DFT results

## AgCuS4Sc2 (#82)
GGA-PBEsol results
remark: without LO-TO splitting
highest-frequency Γ mode without LO–TO splitting: 361 cm^-1

## CGeSi4 (#44), +1.5% [100] uniaxial strain
GGA-PBEsol results
V/N: 16.8 Å^3/atom

## Cd2I3P3Si2 (#8)
rev-vdW-DF2 results
V/N: 25.0 Å^3/atom

## In2SSe (#160)
LDA results
heat of formation: -0.59 eV atom⁻¹

## Se2W (#136)
LDA results
V/N: 21.0 Å^3/atom
measured: Se2W (P63/mmc): volume = 20.15 Å³/atom (diffraction)

## Sn (P63/mmc), +1.6% biaxial strain in the (11-20) plane
GFN1-xTB (tight binding) results
total energy per atom referenced to zero strain: 4.894 meV/atom
⟨σ_∥⟩ (tension positive): 1.398 GPa

## CGe2Sn3 (#119)
vdW-DF-cx results
V/N: 24.8 Å^3/atom

## HfNi2Si4Zr (#6)
r²SCAN results
remark: doubtful: it includes the strain energy of another functional's geometry
heat of formation: -0.60 eV atom⁻¹

## BaCu4O4Sr (#119)
GGA-PBEsol results
lattice constant a: 5.580 Å
c lattice constant: 9.894 Å
calculated density: 5.856 g/cc
avg. NN distance r_NN: 1.968 Å

## Sb2Se3V3 (#189), +1.2% [0001] uniaxial strain
GGA-PBEsol results
magnetization M: 0.45 μ_B/atom

## AsIn2Sb (#115), P-4m2 atomic arrangement with 22% mixed pairs
GGA-PBE results
calculated density: 5.421 g/cc
avg. NN distance r_NN: 2.758 Å
lattice constant a: 4.528 Å
c lattice constant: 19.11 Å

## AlCo3 (#71)
BLYP results
magnetization M: 1.07 μ_B/atom

## HfO8SiTi2 (#10)
GGA-PBEsol results
calculated band gap: 1.64 eV

## GaInTe2 (#186)
PBE+D3(BJ) results
remark: without LO-TO splitting
highest-frequency Γ mode without LO–TO splitting: 247 cm^-1

## NbO4Sc (#65)
GGA-PBE results
calculated band gap: 2.12 eV
measured: NbO4Sc (P2/c): optical gap = 4.8 eV (from a fit with excitons, not a Tauc plot, at room temperature, by diffuse reflectance, on a powder)

## Zn5STe4 (R3m)
PET-OMat-S (machine-learned potential) results
minimum optical phonon frequency ω_min at the Γ point (imaginary modes negative): 28.49 cm^-1

## hexagonal WSi2 (P6222), +1.5% biaxial strain in the (10-10) plane
r²SCAN results
total energy per atom referenced to zero strain: 9.832 meV/atom
⟨σ_∥⟩ (tension positive): 7.722 GPa

## Al3C5Zr3 (#194), -1.5% [1-100] uniaxial strain
GGA-PBE results
lattice constant a: 3.321 Å
c lattice constant: 27.78 Å
calculated density: 5.142 g/cc
avg. NN distance r_NN: 2.138 Å
shortest bond length from C to its first coordination sphere: 1.925 Å
distance from carbon to the furthest atom in its first coordination sphere: 2.381 Å
measured: unstrained Al3C5Zr3 (P63/mmc): a = 3.347, c = 27.642 Å (powder, X-ray diffraction), density = 5.02 g/cm³ (ceramic)

## C3Sn5 (#215)
GGA-PBEsol results
bulk modulus: 90 GPa

## Ge2N4Si (#9), under biaxial strain of -1.5% in the (100) plane
PET-MAD-S 1.6 (machine-learned potential) results
V/N: 10.4 Å^3/atom

## AuInNi (#194)
MACE-MPA-0 (machine-learned potential) results
V/N: 16.5 Å^3/atom

## MoSn2 (#180), under biaxial strain of -0.8% in the (0001) plane
GGA-PBEsol results
out-of-plane strain normal to (0001): 0.515 %

## S4SbV (#187)
LDA results
remark: doubtful
V/N: 18.2 Å^3/atom

## TmLa (P-6m2)
GGA-PBE results
heat of formation: 0.02 eV atom⁻¹